Simulation summary

| formula | symmetry | case | method | remark | highest-frequency Γ mode without LO–TO splitting [cm^-1] | measured |
|---|---|---|---|---|---|---|
| Mg3Pb4S7 | R-3m | +2.25% uniaxial strain along [0001] | r2SCAN meta-GGA | without LO-TO splitting | 333 | - |
| Zr₃CuAl₃Si₂ | P6̄2m, hexagonal | - | PET-MAD-S 1.6 (machine-learned potential) | without LO-TO splitting | 340 | - |
| La₂NiInC | P4/mmm, tetragonal | - | PET-OMat-S (machine-learned potential) | without LO-TO splitting | 704 | - |
| AgCo₂Al₃ | P4/mmm, tetragonal | - | DFT-LDA | without LO-TO splitting | 383 | - |
| Cs₂ScAlTe₄ | C2, monoclinic | (001) biaxial strain, ε = +3% | r2SCAN meta-GGA | without LO-TO splitting | 340 | - |
| MgIn₂SeS₂Te | P1, triclinic | - | r2SCAN meta-GGA | without LO-TO splitting | 325 | - |
| Pb₃SrNb₂O₉ | P3̄m1, trigonal | - | SevenNet-0+D3(BJ) (machine-learned potential) | without LO-TO splitting | 814 | - |
| half-Heusler NbFeSb | - | (001) biaxial strain, ε = -2% | r2SCAN meta-GGA | without LO-TO splitting | 281 | - |
| rock-salt ScS | Fm-3m | +3.6% uniaxial strain along [110] | HSE06 hybrid DFT | without LO-TO splitting | 332 | - |
| Sc5AlN6 | Cmmm | - | r2SCAN meta-GGA | without LO-TO splitting | 649 | - |
| TiIr | Cmmm, orthorhombic | - | DFT (PBEsol) | without LO-TO splitting | 305 | - |
| PbSnSSe | R3m, rhombohedral | under uniaxial strain of +0.8% in the [11̄00] direction | CHGNet 0.3.0 (machine-learned potential) | doubtful: the cells may differ in a second way, such as a distortion that only some of them made, so their differences needn't come from the stated change; without LO-TO splitting | 157 | - |
| Hg₂Ge₂P₃Sb | C2, monoclinic | - | r2SCAN meta-GGA | without LO-TO splitting | 359 | - |
| BaHfV2O8 | P-3m1 | -1% biaxial strain in the (10-10) plane | r2SCAN meta-GGA | without LO-TO splitting | 993 | - |
| CrGa | P2₁3, cubic | - | PET-OMat-S (machine-learned potential) | not the ground state; without LO-TO splitting | 278 | - |
| zinc-blende InP | - | (110) biaxial strain, ε = +2% | LDA+SOC | without LO-TO splitting | 296 | unstrained InP (zincblende, F-43m): highest zone-centre phonon = 308.2 cm⁻¹ (4.2 K, quoted from earlier work) |
| Sc₃Ir₂In | P4/mmm, tetragonal | - | DFT (PBEsol) | without LO-TO splitting | 326 | - |
| TiGe₂O₆ | P3̄1m, trigonal | - | r²SCAN+D3(BJ) | without LO-TO splitting | 777 | - |
| NaScS₂ | R3m, rhombohedral | - | DFT (PBEsol) | without LO-TO splitting | 348 | - |
| C40 TaGe₂ | - | - | SevenNet-0 (machine-learned potential) | without LO-TO splitting | 216 | - |
| Hf2GeN | P63/mmc | +2.4% biaxial strain in the (0001) plane | DFT (PBEsol) | without LO-TO splitting | 517 | - |
| ZnO | P3m1, trigonal | (0001) biaxial strain, ε = +2.4% | Tersoff (force field) | without LO-TO splitting | 634 | unstrained ZnO (P63mc): highest zone-centre phonon = 551.7 cm⁻¹ (single crystal, 10 K, inelastic neutron scattering) |
| ScNiF₆ | R3̄, rhombohedral | at a pressure of 1.5 GPa | DFT (PBEsol) | doubtful; without LO-TO splitting | 607 | - |
| LiPtGa | P6₃/mmc, hexagonal | lattice fixed to that of ZrPtGa | r2SCAN meta-GGA | without LO-TO splitting | 319 | - |
| V3Mn | Cmmm | - | HSE06 hybrid DFT | without LO-TO splitting | 297 | - |
| ordered Ca₅Mg₀.₅Cd₀.₅ | I4/mmm, tetragonal | - | r2SCAN meta-GGA | without LO-TO splitting | 206 | - |
| Ca2Ga2Se5 | P-3m1 | - | PET-MAD-S 1.6+D3(BJ) (machine-learned potential) | without LO-TO splitting | 340 | - |
| GeC₂N₄ | Pn3̄m, cubic | - | DFT (PBEsol) | without LO-TO splitting | 2417 | - |
| LaYTe₂N₆ | Amm2, orthorhombic | - | PET-OMAD-S (machine-learned potential) | without LO-TO splitting | 741 | - |
| ScInSe₂ | P6₃/mmc, hexagonal | (0001) biaxial strain, ε = +1% | DFT (PBEsol) | without LO-TO splitting | 284 | - |
| CeCo₂P₂ | I4/mmm, tetragonal | - | SevenNet-0 (machine-learned potential) | without LO-TO splitting | 350 | - |
| Ge5C3 | P-4m2 | - | DFT (PBEsol) | without LO-TO splitting | 741 | - |